{"compound": "Cu2CdSiTe2S2", "space_group": "Fmm2", "method": "r2SCAN+rVV10", "volume [Å³ per atom]": 23.0}
{"compound": "ZnInGeAs3(010) surface", "space_group": "Cm", "method": "r2SCAN", "ionization potential [eV]": 5.09}
{"compound": "M-type BaGa12O19", "method": "r2SCAN+rVV10", "density [g/cm³]": 6.38, "energy above competing phases [meV/atom]": -10, "cohesive energy [eV/atom]": 5.14}
{"compound": "MgZn2Te3", "space_group": "Cc", "method": "HSE06 with independent particles", "electronic permittivity by independent particles on HSE06's bands": 6.27, "absorption coefficient at 248 nm on HSE06's bands [per μm]": 72.75}
{"compound": "CaIr2Zn9", "space_group": "I4_1/amd", "method": "r2SCAN", "net magnetic moment [μB per atom]": 0.00}
{"compound": "Li5MgIn2", "space_group": "R-3m", "method": "phonons alone in PBEsol, at 300 K", "mean free path of electrons at 300 K [nm]": 10.6}
{"compound": "IrCu3", "space_group": "Pm-3m", "method": "r2SCAN", "net magnetic moment [μB per atom]": 0.00}
{"compound": "NdMoO4Br(02-1) surface", "space_group": "P-1", "method": "r2SCAN", "surface energy [J/m²]": 0.37}
{"compound": "Ra2La2O5(100) surface", "space_group": "Cmce", "method": "r2SCAN", "ionization potential [eV]": 2.39}
{"compound": "Ta2Mo2C3(10-17) surface", "space_group": "R-3m", "method": "r2SCAN", "work function [eV]": 3.87}
{"compound": "sulvanite-type Cu3NbSe4", "method": "DD-r2SCANH with spin-orbit coupling", "calculated band gap [eV]": 2.31, "experiment": "band gap = 2.14 eV (powder, optical absorption)"}
{"compound": "Cu5Ge", "space_group": "P-62m", "method": "r2SCAN", "density [g/cm³]": 9.00, "energy above competing phases [meV/atom]": 10, "cohesive energy [eV/atom]": 3.88, "states at Fermi level [per eV per atom]": 0.32}